{"formula": "tetragonal Rb2CaCl2I2", "sg": "No. 139", "xc": "rev-vdW-DF2", "formation energy [eV/atom]": -2.18}
{"formula": "trigonal HfZrVN3", "sg": "No. 156", "xc": "mBEEF", "remark": "not the ground state; doubtful", "formation energy [eV/atom]": -1.54}
{"formula": "tetragonal CaAuMnSi2", "sg": "No. 119", "xc": "r2SCAN+rVV10", "formation energy [eV/atom]": -0.54}
{"formula": "BaZrP2O8", "sg": "P-3m1", "xc": "LDA", "formation energy [eV/atom]": -3.17}
{"formula": "rhombohedral La2GaCoO6", "sg": "No. 148", "xc": "r2SCAN-L", "remark": "doubtful: the cell isn't fully relaxed", "formation energy [eV/atom]": -2.71}
{"formula": "trigonal ZrW3S7Se", "sg": "No. 156", "xc": "optB88-vdW", "formation energy [eV/atom]": -0.94}
{"formula": "monoclinic Mg3Al3Sb3SO2", "sg": "No. 8", "xc": "GGA-PBEsol", "remark": "doubtful: the cell's symmetry or starting geometry may have kept it from a lower structure", "formation energy [eV/atom]": -0.97}
{"formula": "cubic Ba2IrPtO6", "sg": "No. 225", "xc": "GGA-PBEsol", "remark": "not the ground state", "formation energy [eV/atom]": -1.50}
{"formula": "trigonal FeCo4Mn", "sg": "No. 156", "xc": "AM05", "remark": "doubtful: it includes the strain energy of another functional's geometry", "formation energy [eV/atom]": 0.14}
{"formula": "trigonal TiHf2O6", "sg": "No. 162", "xc": "GGA-PBEsol", "formation energy [eV/atom]": -3.20}
{"formula": "orthorhombic Ba2In2AgAuSe2Te4", "sg": "No. 38", "xc": "GGA-PBEsol", "formation energy [eV/atom]": -0.74}
{"formula": "rhombohedral PtGe", "sg": "No. 166", "xc": "PET-OMAD-S (machine-learned potential)", "formation energy [eV/atom]": -0.40, "experimental value": "PtGe (Pnma): formation enthalpy = -90.79 kJ/mol, or -0.4705 eV/atom (direct synthesis calorimetry)"}